{"compound": "Li₂AgSbS₄", "space_group": "I4̄2m", "method": "MACE-MPA-0 (machine-learned potential)", "V/N [Å³/atom]": 22.9}
{"compound": "TlCuTe", "space_group": "P4/nmm", "method": "rVV10", "remark": "without LO-TO splitting", "ω_max(Γ) [cm⁻¹]": 120}
{"compound": "La₂AlTe", "space_group": "Cmcm", "method": "r²SCAN", "theoretical density [g cm⁻³]": 5.521, "average nearest-neighbor distance [Å]": 3.123, "unit cell dimension a [Å]": 4.710, "lattice parameter b [Å]": 24.81, "lattice parameter c [Å]": 4.451, "average Al-site bond length (9 nearest neighbors) [Å]": 3.231}
{"compound": "NbTaMo₄", "space_group": "Cmmm", "system": "+4.5% shear deformation between [100] and [001]", "method": "r²SCAN", "lowest Γ-point phonon frequency excluding acoustic modes (imaginary reported as negative) [cm⁻¹]": 157.3}
{"compound": "VCr₂W₃Pt₆", "space_group": "C2/m", "method": "PBEsol+DMFT", "largest long-lived d-shell local moment in the paramagnetic state [μ_B]": 1.870, "largest unscreened (instantaneous) d-shell local moment [μ_B]": 2.688, "mass enhancement factor": 2.376}
{"compound": "CsRb₂CeCl₆", "space_group": "R3", "method": "PBE0", "computed band gap [eV]": 5.69}
{"compound": "La2CrCoO6", "space_group": "R-3", "method": "PBEsol+U", "total magnetic moment per atom [μB/atom]": 0.70}
{"compound": "Rb₂MnCl₄", "space_group": "I4/mmm", "method": "r²SCAN", "V/N [Å³/atom]": 29.3, "expt.": "volume 29.40 Å³/atom (diffraction)"}